Simulation summary

Task: estimate the PBEsol result for AgCuCl2 in R-3m (remark: doubtful: the gap is so narrow that the bands may be crossed or inverted).
Answer: calculated min. direct gap 0.108 eV

Task: estimate the PBEsol0 result for Li8TiGeO8 in Amm2.
Answer: calculated min. direct gap 6.867 eV

Task: estimate the HSE06@PBE result for KLaMg2O4 in P4/mmm (+3% equibiaxial strain in (001)).
Answer: calculated min. direct gap 2.728 eV

Q: What does HSE06@PBE give for Ga2AlB3N6 in R3?
A: The calculated min. direct gap is 3.530 eV.

Q: What does PBE+D3(BJ) give for InAl2BN4 in Amm2?
A: The calculated min. direct gap is 0.170 eV.

Q: What does HSE06@PBE give for WMoO6 in P4mm (+2% biaxial strain in the (001) plane, other dimensions held)?
A: The calculated min. direct gap is 1.772 eV.

Task: estimate the PBEsol result for barium carbonate (BaCO3) in R32.
Answer: calculated min. direct gap 4.193 eV

Task: estimate the PBE result for HfSiC2 in P6_3mc.
Answer: calculated min. direct gap 1.036 eV

Q: What does HSE06+D3(BJ)-ATM give for HfTi3O8 in C2/m (+1.6% uniaxial deformation along [001])?
A: The calculated min. direct gap is 3.478 eV.

Task: estimate the r²SCAN result for GaAlPSb in P3m1.
Answer: calculated min. direct gap 0.736 eV

Task: estimate the PBEsol result for CsZn4As3 in P4/mmm (remark: doubtful: the gap is so narrow that the bands may be crossed or inverted).
Answer: calculated min. direct gap 0.119 eV

Q: What does PBEsol give for hafnium titanate (HfTiO4) in Pmmn?
A: The calculated min. direct gap is 2.248 eV.

Task: estimate the LDA result for orthorhombic MgSiN2 in Pna21.
Answer: calculated min. direct gap 4.662 eV
In the lab, MgSiN2 (Pna21) shows a smallest direct gap of 6.35 eV (film, optical transmittance).

Task: estimate the PBE result for SrBi2O6 in P-31m (+1.5% uniaxial strain along [0001]).
Answer: calculated min. direct gap 1.612 eV

Q: What does GW (G0W0 from PBE) give for Mg3ZnO4 in P4/mmm (-2.4% uniaxial deformation along [001])?
A: The calculated min. direct gap is 5.457 eV.

Task: estimate the optB88-vdW result for BaPbTi2O6 in I4mm (-0.8% equibiaxial strain in (001)).
Answer: calculated min. direct gap 2.102 eV

Q: What does HSE06@PBE give for W3MoO12 in P4/mmm?
A: The calculated min. direct gap is 1.875 eV.

Task: estimate the HSE06@PBE result for AlN in Fm-3m (at 10 GPa).
Answer: calculated min. direct gap 7.565 eV
Measurements on AlN (F-43m) find a smallest direct gap of 5.93 eV (film, spectroscopic ellipsometry).

Q: What does AM05+SOC give for TiO2 in Fm-3m (on the lattice of ZrO2)?
A: The calculated min. direct gap is 1.374 eV.
Experiment gives unstrained TiO2 (anatase, I41/amd) a smallest direct gap of 3.98 eV (experiment quoted from earlier work).

Q: What does HSE06@PBE give for GeZr2O6 in C2 (+1.5% axial strain along [001] at fixed cross-section)?
A: The calculated min. direct gap is 6.233 eV.

Q: What does GFN1-xTB (tight binding) give for ZrSi4GeN8 in I-4 (+1.6% equibiaxial strain in (001))?
A: The calculated min. direct gap is 2.078 eV.

Task: estimate the PBE result for TiSnO4 in P-4m2.
Answer: calculated min. direct gap 2.395 eV

Task: estimate the HSE06 result for Na2Cu4S3 in C2/m (+1.2% equibiaxial strain in (010)).
Answer: calculated min. direct gap 0.705 eV

Task: estimate the HSE06@PBE result for YGaN2 in Cm.
Answer: calculated min. direct gap 2.470 eV